DFT results

C2H2N2S in Pnma, No. 62, at 8 GPa
functional: r2SCAN+D3(BJ)
average volume per atom: 10.0 A^3/atom

RhCsS2 in R3m, No. 160
functional: HSEsol+SOC
average volume per atom: 21.5 A^3/atom

Zn4HfGeO8 in C2/m
functional: PBEsol
average volume per atom: 11.1 A^3/atom

Ge3Si3N8 in C2, No. 5
functional: PET-MAD-S 1.6+D3(BJ) (machine-learned potential)
average volume per atom: 10.3 A^3/atom

LaCd5Sr4 in P4/mmm, No. 123
functional: MACE-MPA-0 (machine-learned potential)
average volume per atom: 33.1 A^3/atom

Cu7Pt2 in P-31m, No. 162
functional: SevenNet-l3i5 (machine-learned potential)
average volume per atom: 12.8 A^3/atom

La2Sc3GaN6 in Pm
functional: HSE06
average volume per atom: 13.3 A^3/atom

PtCoTi4 in P4/mmm, No. 123
functional: MACE-MPA-0 (machine-learned potential)
average volume per atom: 15.2 A^3/atom

InCuMg5 in P4/mmm, No. 123
functional: r2SCAN
average volume per atom: 20.8 A^3/atom

Hf2ZrSn2Se10 in P-3m1, -2% biaxial strain in the (0001) plane
functional: r2SCAN+D3(BJ)
average volume per atom: 24.9 A^3/atom

Ag2HgSnS2Se2 in Fmm2
functional: PBEsol
average volume per atom: 25.6 A^3/atom

Pt8Ti in I4/mmm, No. 139, -1% uniaxial strain along [110]
functional: MEAM (force field)
average volume per atom: 15.1 A^3/atom
measured: unstrained Pt8Ti (I4/mmm): volume = 14.96 Å³/atom (diffraction)

HgCd3S3Te in R3m
functional: r2SCAN
average volume per atom: 27.8 A^3/atom

SnLa2Br2 in R-3m, No. 166
functional: rVV10
average volume per atom: 35.9 A^3/atom

Ge2S3Te in P3m1
functional: rev-vdW-DF2
average volume per atom: 21.8 A^3/atom

MoCrAs2 in Pmc21, No. 26, at 4 GPa
functional: HSE12s
average volume per atom: 14.4 A^3/atom

SnCs2Cl5Br in I4mm, No. 107
functional: PET-MAD-S 1.6 (machine-learned potential)
average volume per atom: 32.7 A^3/atom

SrCa2N2 in P-3m1
functional: r2SCAN
average volume per atom: 18.6 A^3/atom

MoNbC2 in P-6m2, No. 187
functional: MACE-MPA-0 (machine-learned potential)
average volume per atom: 11.0 A^3/atom

C20H18 in C2
functional: r2SCAN+D3(BJ)
average volume per atom: 8.7 A^3/atom
measured: volume = 9.16 Å³/atom (130 K, diffraction)

TiMnCl6 in R-3, No. 148
functional: LDA
average volume per atom: 20.0 A^3/atom

PdAu3Ga6 in P3m1
functional: PBEsol
average volume per atom: 18.2 A^3/atom

Ni4Co4Mn in I4/mmm, No. 139
functional: MACE-MPA-0 (machine-learned potential)
average volume per atom: 11.2 A^3/atom

RuLa2LiO6 in P21/c, No. 14, -2% uniaxial strain along [100]
functional: PET-OMat-S+D3(BJ) (machine-learned potential)
average volume per atom: 12.2 A^3/atom
measured: unstrained RuLa2LiO6 (P21/c): volume = 12.20 Å³/atom (diffraction)

GaV3C in Cmcm, No. 63, at 6 GPa
functional: PBEsol
average volume per atom: 11.6 A^3/atom

Sn5SSe3Te in R3m, No. 160
functional: PET-OMat-S (machine-learned potential)
average volume per atom: 28.3 A^3/atom

CsMg2Cd2As3 in P4mm
functional: WC
average volume per atom: 26.6 A^3/atom

GaBi3S3Te3 in Pm, No. 6
functional: rev-vdW-DF2
average volume per atom: 29.5 A^3/atom

NiHfSi3 in P2/m, No. 10, -0.8% biaxial strain in the (100) plane
functional: r2SCAN
average volume per atom: 14.5 A^3/atom

Al7InAs7P in Cm, No. 8, at 6 GPa
functional: PBEsol
average volume per atom: 21.6 A^3/atom

CuRu5Ni4 in P4/mmm, No. 123
functional: MACE-MPA-0 (machine-learned potential)
average volume per atom: 12.6 A^3/atom

CeZnPb in P63/mmc
functional: SevenNet-l3i5 (machine-learned potential)
average volume per atom: 25.4 A^3/atom